Simulation summary

Task: estimate the SCAN result for SnGeSiS6 (P2, monoclinic).
Answer: calculated lowest direct band-gap energy E_dir 1.422 eV

Task: estimate the HSE06 result for cubic BaZrO3 (Pm-3m) (at 5 GPa).
Answer: calculated lowest direct band-gap energy E_dir 5.037 eV
Experimentally, BaZrO3 (cubic perovskite, Pm-3m) at ambient pressure has a smallest direct gap of 4.89 eV (UV-visible transmittance).

Task: estimate the r2SCAN result for a 2D sheet of ordered Hf0.5Ti0.5Se2.
Answer: calculated lowest direct band-gap energy E_dir 0.231 eV

Task: estimate the RPBE result for LiGaAsCl (I212121, orthorhombic) (+1% (010) biaxial strain).
Answer: calculated lowest direct band-gap energy E_dir 1.336 eV

Task: estimate the PBEsol+U result for PbTi2SnO6 (P4/mmm, tetragonal).
Answer: calculated lowest direct band-gap energy E_dir 1.548 eV

Task: estimate the PBE0@PBE result for tetragonal SrHfO3 (I4/mcm).
Answer: calculated lowest direct band-gap energy E_dir 6.609 eV
In the lab, SrHfO3 (Pnma) shows a band gap of 6.1 eV (film, spectroscopic ellipsometry).

Q: What does PBEsol give for fluorite CdF2 (Fm-3m)?
A: The calculated lowest direct band-gap energy E_dir is 3.308 eV.
In the lab, it shows a smallest direct gap of 8.4 eV.

Q: What does HSE03 give for ZnSO4 (F-43m)?
A: The calculated lowest direct band-gap energy E_dir is 6.211 eV.